Computed values

Q: What does HSE06 give for rhombohedral MnCo2Sn4 (R-3m)?
A: The theoretical energy gap is 0.0 eV.

Q: What does HSE06 give for SrZn3S4 (P4/mmm)?
A: The theoretical energy gap is 0.7 eV.

Task: estimate the HSE06 result for rhombohedral Cd2Fe3Si (R-3m) ((0001) in-plane biaxial strain of +2.4%, no out-of-plane cell relaxation).
Answer: theoretical energy gap 0.0 eV

Q: What does AK13 give for Hf2S3Se (C2/m)?
A: The theoretical energy gap is 1.6 eV.

Q: What does DD-RSH-CAM give for pyrochlore Lu2Ti2O7 (Fd-3m) (-0.5% uniaxial strain along [001])?
A: The theoretical energy gap is 5.5 eV.

Task: estimate the r²SCAN result for orthorhombic Ta2WMoP4 (Pmm2).
Answer: theoretical energy gap 0.0 eV

Q: What does PBEsol give for orthorhombic Cu2MnZrS4 (Fmm2)?
A: The theoretical energy gap is 0.9 eV.

Q: What does HSE12s+SOC give for orthorhombic La2Ga2O2Se3S (Pmc21)?
A: The theoretical energy gap is 2.7 eV.

Task: estimate the PBEsol result for ScPO4 (P21/c) (on the lattice of ScSbO4).
Answer: theoretical energy gap 2.1 eV
Experiment gives unstrained ScPO4 (I41/amd) an optical gap of 7.5 eV (powder, exciton peak in VUV luminescence excitation spectrum).

Task: estimate the GW (G₀W₀@HSE06) result for RbLaAu2Br6 (R3).
Answer: theoretical energy gap 1.6 eV

Task: estimate the RS-DDH result for orthorhombic MgZn4S3Te2 (Imm2) (+1% uniaxial strain parallel to [100]).
Answer: theoretical energy gap 2.2 eV

Q: What does AM05 give for cubic Sr2AlAsO6 (Fm-3m)?
A: The theoretical energy gap is 1.5 eV.

Q: What does HSE06 give for Mg2AsP7 (P1) (+1% biaxial strain in the (001) plane)?
A: The theoretical energy gap is 1.1 eV.

Task: estimate the HSE06 result for α-TeO2 (P41212) (-3% biaxial strain in the (110) plane).
Answer: theoretical energy gap 4.0 eV
Measurements on TeO2 (P41212) find an optical gap of 3.69 eV (from a Tauc plot for an indirect gap, at room temperature, by diffuse reflectance, on a powder).

Q: What does HSE12s give for Pb2Zn2BiSbF2 (P4mm)?
A: The theoretical energy gap is 0.0 eV.

Q: What does HISS give for tetragonal LaLuCu2O2S2 (P4mm)?
A: The theoretical energy gap is 3.0 eV.

Task: estimate the r²SCAN result for BaSr2CaTa2O9 (P-3m1).
Answer: theoretical energy gap 3.8 eV

Q: What does r²SCAN give for In5As2Sb3 (Imm2) (-1.5% biaxial strain in the (001) plane)?
A: The theoretical energy gap is 0.0 eV.
Experimentally, unstrained InAs0.4Sb0.6 (alloy, F-43m) has an optical gap of 0.1 eV (298 K, approximate composition of gap minimum; may be raised by Moss-Burstein shift, optical absorption).

Q: What does HSE06 give for tetragonal LaNb2Ru3 (P4/mmm) ((100) in-plane biaxial strain of +1.6%)?
A: The theoretical energy gap is 0.0 eV.

Q: What does PBEsol give for orthorhombic Nb2S5 (Fdd2)?
A: The theoretical energy gap is 0.9 eV.

Task: estimate the B3LYP result for orthorhombic Al5NP4 (Imm2).
Answer: theoretical energy gap 1.9 eV

Task: estimate the PBEsol0 result for monoclinic Ag2Sc2S3Se (C2) ((001) in-plane biaxial strain of +1%).
Answer: theoretical energy gap 3.3 eV

Q: What does r²SCAN give for monoclinic ScAg3As2O8 (C2/m) (4 GPa) (remark: doubtful: two programs disagree under PBEsol)?
A: The theoretical energy gap is 1.4 eV.

Task: estimate the MN15-L result for orthorhombic Pd2B (Pnnm) (ε = +2% along [001], all other strain components zero).
Answer: theoretical energy gap 0.0 eV

Q: What does HSE06 give for tetragonal zircon BiVO4 (I41/amd) (+1.5% biaxial strain in the (001) plane)?
A: The theoretical energy gap is 4.0 eV.

Q: What does HISS give for tetragonal MnFe2Co3 (P4/mmm) ((110) in-plane biaxial strain of -1.2%)?
A: The theoretical energy gap is 0.0 eV.

Task: estimate the PBEsol result for rhombohedral MoNi2Si3 (R3m) (remark: doubtful: it relaxed to a cell whose proportions differ from the given one's by over 8%).
Answer: theoretical energy gap 0.0 eV

Task: estimate the PBE0 result for trigonal BaMg2S3 (P-3m1).
Answer: theoretical energy gap 3.3 eV

Task: estimate the r2SCAN+D3(BJ) result for trigonal Zr3Se5Te (P3m1).
Answer: theoretical energy gap 0.0 eV

Q: What does M06-SX give for BeZn3S4 (P-43m)?
A: The theoretical energy gap is 4.2 eV.

Task: estimate the r²SCAN result for chalcopyrite CuAlTe2 ((001) in-plane biaxial strain of -2.4%, no out-of-plane cell relaxation).
Answer: theoretical energy gap 1.7 eV
In the lab, unstrained CuAlTe2 (I-42d) shows a band gap of 2.06 eV.

Q: What does HSE12s give for hcp Au (-1% uniaxial strain parallel to [11-20])?
A: The theoretical energy gap is 0.0 eV.
Experiment gives unstrained Au (phase not stated) a band gap of 0 eV (a metal, no gap).